At the r2SCAN level, tetragonal YAlN₂ (space group P4/mmm) shows a hole eff. mass (directional harmonic avg.) of 0.297 m₀ and an E_mix (ref. YN and AlN, both Fm3̄m) of 536.1 meV per atom.
At the mBEEF level, the point defect Sn_As (site 1 of 4) in triclinic Hf₃Ni₄As₄ (space group P1) (1 out of 12) (remark: doubtful: it includes the strain energy of another functional's geometry) shows a substitution energy E_sub of 1.20 eV.
In the lab, undoped PbS (cubic, Fm-3m) shows a band gap of 0.41 eV (298 K). According to mBJ, the point defect Cuᵢ⁰ in galena (PbS) (periodic cell with 32 atoms) has a calculated largest eigenvalue gap in the neighborhood of the Fermi level of 0.927 eV and a calculated highest occupied to lowest unoccupied eigenvalue gap of 0.000 eV.
At the PBEsol level, a (001) film of TiRh (about 8 Å thick, with Au for the outermost Rh) shows a total magnetic moment per atom of 0.06 μB/atom.
In experiments on ThS2 (Pnma), the volume is 22.25 Å³/atom (diffraction). According to HSE06, cubic ThS₂ (space group Fm3̄m) has a V/N of 24.6 Å^3/atom.
According to LDA, the point defect Br_S in tetragonal ordered PbSe₀.₅S₀.₅ (space group P4/mmm) (doped with 25% bromine and biaxially strained by +0.75% in the (001) plane) has a calculated highest occupied to lowest unoccupied eigenvalue gap of 0.000 eV.
According to optB88-vdW, the point defect Cᵢ⁰ in rhombohedral Mg₄YCu₂ (space group R3̄m) (supercell size: 28 atoms, reference: pure elements) (remark: doubtful: it includes the strain energy of another functional's geometry) has a formation energy E_f of 0.89 eV.
According to PBEsol, TiCrIrZn (space group F-43m) has a wavenumber of the lowest-lying optical phonon at the Brillouin zone centre (negative if imaginary) of 181.2 cm⁻¹.
At the HSE06 level, the point defect B_C (site 3 of 3) in rhombohedral Ti₄TaAl₂C₃ (space group R3m) (1 out of 12) (remark: doubtful: it includes the strain energy of another functional's geometry) shows a substitution energy E_sub of 1.48 eV.
As measured, undoped InSb (zincblende, F-43m) has a band gap of 0.17 eV (300 K). At the HSE06 level, Cd substituting for In in wurtzite InSb (space group P63mc) (4.17% Cd) shows a calculated largest eigenvalue gap in the neighborhood of the Fermi level of 0.328 eV and a calculated highest occupied to lowest unoccupied eigenvalue gap of 0.000 eV.
At the vdW-DF level, trigonal InSnCrF₆ (space group P3) shows a V/N of 17.9 Å^3/atom.
According to optB88-vdW, monoclinic LaYCu₂S₂Te₂ (space group Pc) (remark: doubtful: it includes the strain energy of another functional's geometry) has an E_mix (ref. YCuSTe and LaCuSTe, both P21/c) of 7.960 meV per atom.
At the PBEsol level, the (010) facet of orthorhombic MnAl₂ (space group Fddd) (d_slab = 5.9 Å) shows a vacuum work function of 4.75 eV.
According to r2SCAN, monoclinic TiZr₄In (space group P2/m) has a cell length a of 4.406 angstrom, a unit cell dimension b of 4.384 angstrom, a c-axis lattice parameter of 7.134 angstrom, a volumetric mass density of 6.684 g/cc, an average distance from each atom to its closest neighbor of 3.107 angstrom and a mean bond length at the Ti site for 12-fold coordination of 3.114 angstrom.
According to BEEF-vdW, orthorhombic Ti₄SiN₂ (space group Cmcm) has an average DOS within approximately ±0.4 eV of the Fermi level of 0.529 states/eV per atom.
According to PBEsol, tetragonal LaYGa₂ (space group P4/mmm) has a Debye temperature from elastic wave velocities of 264.1 K.
According to HSE06, the point defect Sb_Te in tetragonal ordered Mg₀.₅Cd₀.₂₅Hg₀.₂₅Te (space group I4̄) (1 out of 16) has a calculated largest eigenvalue gap in the neighborhood of the Fermi level of 1.317 eV and a calculated highest occupied to lowest unoccupied eigenvalue gap of 0.000 eV.
At the r2SCAN level, TaRuAu (space group I4mm) shows a cell length a of 3.308 angstrom and a c-axis lattice parameter of 8.953 angstrom.
According to r2SCAN, the point defect V_Ga⁰ (next to 2 Ag, 8 Ga and 2 Sn) in tetragonal AgGa₆Sn (space group P4/mmm) (supercell size: 32 atoms, reference: pure elements) (remark: doubtful) has a formation energy E_f of -0.18 eV.
According to PBEsol, monoclinic Zr₂VCo₂Cu (space group C2/m) has an average DOS within approximately ±0.4 eV of the Fermi level of 1.090 states/eV per atom, a polycrystalline shear modulus in the Voigt-Reuss-Hill approximation of 73.26 GPa, a Young's modulus E in the Hill approximation of 193.1 GPa, a max. Γ phonon freq. (computed cell) of 307.1 cm⁻¹, an E_mix (ref. Zr₂VCo₃ and Zr₂VCu₃, both R3̄m) of 22.43 meV per atom and a Poisson's ratio νH in the Hill approximation of 0.318.
According to HSE06, the point defect Zn_Mg (site 1 of 2) in triclinic ordered Mg₀.₅Hg₀.₅S (space group P1) (1 out of 8) has a calculated largest eigenvalue gap in the neighborhood of the Fermi level of 1.987 eV and a calculated highest occupied to lowest unoccupied eigenvalue gap of 1.987 eV.
At the r2SCAN level, the (110) facet of monoclinic Pb₄SnSe₅ (space group C2/m) (d_slab = 8.1 Å) shows a VBM depth below vacuum of 4.87 eV.
At the LDA level, a neutral La vacancy (next to 3 As, 1 S and 2 Te) in La4As2TeS (space group Imma) (32-atom cell) shows an average DOS within approximately ±0.4 eV of the Fermi level of 0.281 states/eV per atom.
At the r2SCAN+rVV10+SOC level, tetragonal Ta₃Ti₃In₂ (space group I4mm) shows an average DOS within approximately ±0.4 eV of the Fermi level of 0.957 states/eV per atom and an E_mix (ref. Ti₃In and Ta₃In, both P4/mmm) of 92.11 meV per atom.